DFT results

Crystal & Symmetry & Case & Functional & Atomic volume [A^3/atom] & experimental value \\
\hline
PbSrHfNbO6 & F-43m & - & MACE-MPA-0 (machine-learned potential) & 14.1 & - \\
hafnium manganese germanide HfMnGe & P$\bar{6}$2m, hexagonal & - & GGA-PBEsol & 15.5 & - \\
ScInO2Se & P2/m & at 20 GPa & PET-OMAD-S (machine-learned potential) & 14.1 & - \\
Co2Si & P63/mmc & at 6 GPa & DFT-LDA & 9.9 & Co2Si (Pnma) at ambient pressure: volume = 10.89 Å³/atom (diffraction) \\
indium gallium aluminum phosphide InGaAlP$_{3}$ & P3m1, trigonal & - & r²SCAN & 22.1 & - \\
calcium zirconium tin oxide Ca$_{2}$ZrSnO$_{6}$ & Fm$\bar{3}$m, cubic & - & GGA-PBE & 13.9 & - \\
AlGaPSb & R3m, rhombohedral & - & PET-OMAD-S (machine-learned potential) & 24.4 & - \\
Br$_{2}$LaN$_{2}$Sb & Pmm2, orthorhombic & - & PBE+D3(BJ) & 23.8 & - \\
strontium copper oxide SrCu$_{2}$O$_{2}$ & I4$_{1}$/amd, tetragonal & (110) in-plane biaxial strain of +2% & GGA-PBE & 15.4 & - \\
BaAlBO3F2 & P-62c & -1.5% uniaxial strain along [0001] & r²SCAN & 12.0 & unstrained BaAlBO3F2 (P63/m): volume = 12.12 Å³/atom (diffraction) \\
O$_{4}$SiSn & P2$_{1}$, monoclinic & (010) in-plane biaxial strain of -0.5% & GGA-PBEsol & 14.6 & - \\
IrCu3 & Cmmm & at 12 GPa & PET-MAD-S 1.6 (machine-learned potential) & 11.9 & - \\
TiWRu$_{3}$Ni$_{3}$ intermetallic & Pmm2, orthorhombic & (100) in-plane biaxial strain of +4.5% & GGA-PBEsol & 13.1 & - \\
InSbNi2O6 & R3 & - & PET-OMat-S+D3(BJ) (machine-learned potential) & 11.3 & - \\
BST 50/50 & Pm, monoclinic & +3% [100] uniaxial strain & GGA-PBE & 13.0 & - \\
indium aluminum arsenide In$_{2}$Al$_{3}$As$_{5}$ & R3m, rhombohedral & (0001) in-plane biaxial strain of +3% & PET-OMAD-S+D3(BJ) (machine-learned potential) & 25.2 & - \\
BrClInK & P4mm, tetragonal & (100) in-plane biaxial strain of -1% & GGA-PBEsol & 27.5 & - \\
Al2SeS & Pmn21 & +1.6% uniaxial strain along [100] & PET-OMat-S (machine-learned potential) & 25.5 & - \\
MgSnO3 & R3m & +1% biaxial strain in the (0001) plane & rev-vdW-DF2 & 14.1 & - \\
TiSiO4 & F-43m & - & r²SCAN & 20.5 & - \\
lead hafnium titanium oxide Pb$_{2}$HfTiO$_{6}$ & P4mm, tetragonal & - & MACE-MPA-0+D3(BJ) (machine-learned potential) & 13.6 & - \\
Pb2BiNbO6 & P4/mmm & at 4 GPa & MACE-MPA-0 (machine-learned potential) & 15.2 & - \\
hexagonal BaSe$_{3}$V & - & (0001) in-plane biaxial strain of -1.5% & GGA-PBE & 25.1 & unstrained BaSe3V (P63/mmc): volume = 24.87 Å³/atom (diffraction) \\
magnesium zinc fluoride MgZnF$_{4}$ & Cmmm, orthorhombic & +0.8% [010] uniaxial strain & DFT-LDA & 10.8 & - \\
tungsten molybdenum silicide WMoSi$_{4}$ & P4/mmm, tetragonal & - & GGA-PBE & 13.7 & - \\
CdHg$_{4}$STe$_{4}$ & Imm2, orthorhombic & - & GGA-PBE & 34.3 & - \\
Ta3Nb3Ge2 & R32 & - & GGA-PBEsol & 16.7 & - \\
Ga$_{4}$SSe$_{2}$Te & P3m1, trigonal & - & PBE+D3(BJ) & 25.1 & - \\
sodium chloride Na$_{2}$Cl$_{3}$ & R$\bar{3}$c, rhombohedral & - & r²SCAN & 24.2 & - \\
Al2AsP & P-4m2 & - & DFT-LDA & 21.2 & - \\
lead strontium zirconium oxide PbSrZr$_{2}$O$_{6}$ & P4mm, tetragonal & - & GGA-PBE & 14.8 & - \\
V3Pd12Cu8P6 & Fm-3m & - & GGA-PBE & 14.5 & - \\